First-principles data

compound	space group	theory	result	observed
Ba₃Ga₂N₄	C2/c	r2SCAN shifted to the HSE06 gap	computed absorption threshold measured from the band-gap energy 0.25 eV; direct absorption edge (α = 10 μm⁻¹) 2.93 eV; α_dir(589 nm) 0.00 per μm; ideal solar cell efficiency for a 0.5 μm thick absorber with direct absorption only 8.6 %	-
ScCu5In7	Imm2	r²SCAN	density of states at the Fermi energy 0.26 per eV per atom	-
Gd4Si2O7Se3	I41/amd	r²SCAN	distance between the nearest silicon and oxygen atoms 1.63 Å; distance between the nearest gadolinium and oxygen atoms 2.32 Å; distance between the nearest gadolinium and selenium atoms 2.91 Å	-
LaVON₂	P1	r²SCAN	VB1–VB2 splitting 0.21 eV	-
MgNi4Zn8	I4/mmm	r²SCAN	density of states at the Fermi energy 0.38 per eV per atom	-
Cs₂KMn(CN)₆	P2₁/c	r²SCAN	cell volume per atom 22 Å³ per atom	volume = 22.13 Å³/atom (293 K, diffraction)
Y₃Ag₂Ga₉	Immm	r²SCAN	EFG V_zz (Ag) -1.13 ×10²¹ V/m²; quadrupole asymmetry parameter for silver 0.69	-
NbFePt₁₄	P4/mmm	r²SCAN	DOS at the Fermi level (SOC included) 0.94 per eV per atom; E_coh (SOC) 5.45 eV/atom	-
BaCa₄Te₅	C2/m	r2SCAN+rVV10	enthalpy of formation -1.9 eV/atom	-
C₅H₁₁NNiO₇S	P2₁	r2SCAN+rVV10	bulk modulus B_0 26 GPa	-
UPu6O12	R-3	HSE	computed band gap in one spin channel 5.54 eV	-
LiMnAs₂O₇	P1	r2SCAN+U	computed electronic band gap 1.3 eV	-